DFT results

formula, space group, case, theory, remark, result, experiment
LiGaSiSe4, I-4, (100) surface, DFT (r2SCAN), -, ionization potential 6.12 eV, -
tetragonal CoPb, "P4/nmm, #129", -, DFT (r2SCAN), -, ΔH_f 0.03 eV per atom, -
ThFe2As2, I4/mmm, no spin, DFT (r2SCAN), -, ρ_calc 9.87 g/cm³; cohesive energy (E_coh) 4.67 eV per atom; total DOS at the Fermi energy 0.429 per eV per atom, -
trigonal Al₂N₄Sn₃, "P3m1, #156", -, r2SCAN+rVV10, the magnetic order is undecided, net spin moment 0.00 μB per atom, -
YVO3, Pnma, -, DFT (r2SCAN), -, ρ_calc 5.56 g/cm³; signed distance to the hull of all other phases (positive above) -41 meV per atom; cohesive energy (E_coh) 6.77 eV per atom, -
tetragonal AlGa₃N₄, "I-42m, #121", -, the Wannier-Mott model (on r2SCAN's masses and permittivity), by the Wannier-Mott model, calculated exciton binding energy included in the optical gap 0.08 eV, -
tetragonal AsCoLi, "P4/nmm, #129", -, DFT (r2SCAN), -, ΔH_f -0.47 eV per atom, -
trigonal LiS₄ScZn₂, "P-3m1, #164", -, r2SCAN+rVV10, -, ρ_calc 3.44 g/cm³; signed distance to the hull of all other phases (positive above) 52 meV per atom; cohesive energy (E_coh) 4.14 eV per atom, -
orthorhombic CuLuO₃, "Cmc2₁, #36", -, r2SCAN+U, -, V/N 11.7 Å³/atom, -
tetragonal Co₃CuGa₂Ti₂, "P4/nmm, #129", -, DFT-PBEsol, -, K_0 185 GPa, -
orthorhombic Cl₂Cu₂O, "Fddd, #70", -, r2SCAN+U, -, ΔH_f -0.78 eV per atom, formation enthalpy -384.6 kJ/mol (298 K)
V3W2B4C3, P-6m2, compare: mixture, BEEF-vdW, -, E_f (BEEF-vdW) -0.458 eV per atom; BEEF-vdW ensemble spread in E_form 0.103 eV per atom; spread of ΔE = E − E(competing-phase mixture) 32 meV per atom; ensemble probability of stability against decomposition into its competing phases 2 %, -